How well do first-principles methods describe C2HAg2ClN2S2 (P21/c)?

Volume
- calculated, r2SCAN+rVV10: 16.4 Å³/atom
- expt.: 17.07 Å³/atom (291 K, diffraction)